First-principles data

| Crystal | Space group | System | Functional | Remark | ω_max(Γ) [cm-1] | observed |
|---|---|---|---|---|---|---|
| tetragonal magnesium niobate | P4₂/mnm | - | SevenNet-l3i5 (machine-learned potential) | without LO-TO splitting | 815 | MgNb2O6 (Pbcn): highest zone-centre phonon = 906.8 cm⁻¹ (powder, doped, Raman) |
| orthorhombic Ru₄Ta₃Ti | Cmmm | - | PET-OMat-S (machine-learned potential) | without LO-TO splitting | 257 | - |
| MgC2 | I4/mmm | - | GGA-PBE | without LO-TO splitting | 1891 | - |
| galena (lead sulfide) | - | biaxial ε_∥ = +1.5%, (001) plane | r²SCAN | without LO-TO splitting | 42 | unstrained PbS (Fm-3m): highest zone-centre phonon = 65.04 cm⁻¹ (300 K, zone-centre TO phonon) |
| orthorhombic InGa₂N₃ | Immm | in the unit cell of Sc₂InN₃ | GGA-PBE | without LO-TO splitting | 467 | - |
| CdMgPF | P-6m2 | - | PET-MAD-S 1.6 (machine-learned potential) | without LO-TO splitting | 460 | - |
| hcp zinc | P6₃/mmc | - | GGA-PBEsol | without LO-TO splitting | 140 | highest zone-centre phonon = 4.57 THz (hcp, 80 K, Γ3+ mode) |
| tetragonal NiCoSi₄ | P4/mmm | +2% [001] uniaxial strain, lateral dimensions fixed | GFN1-xTB (tight binding) | without LO-TO splitting | 341 | - |
| cubic TiSr₂GeO₆ | Fm3̄m | - | r²SCAN | without LO-TO splitting | 827 | - |
| Cu2InAlO4 | P-3m1 | -2% biaxial strain in the (10-10) plane | PET-OMAD-S+D3(BJ) (machine-learned potential) | without LO-TO splitting | 806 | - |
| L12 Ni₃Ge | - | under 8 GPa pressure | PET-OMAD-S (machine-learned potential) | without LO-TO splitting | 314 | - |
| ZrGeO4 | Pmn21 | - | MACE-MPA-0+D3(BJ) (machine-learned potential) | without LO-TO splitting | 751 | ZrGeO4 (I41/a): highest zone-centre phonon = 802 cm⁻¹ (powder, Raman spectroscopy) |
| tetragonal Ge₃NbO₈ | P4̄m2 | - | MACE-MPA-0 (machine-learned potential) | without LO-TO splitting | 678 | - |
| rhombohedral NbTaAg₂O₆ | R3 | - | MACE-MPA-0 (machine-learned potential) | without LO-TO splitting | 868 | - |
| rhombohedral PbHfZn₂O₆ | R3 | - | SevenNet-0 (machine-learned potential) | without LO-TO splitting | 641 | - |
| hexagonal AlNb₃N₄ | P6̄m2 | - | PET-OMat-S (machine-learned potential) | without LO-TO splitting | 700 | - |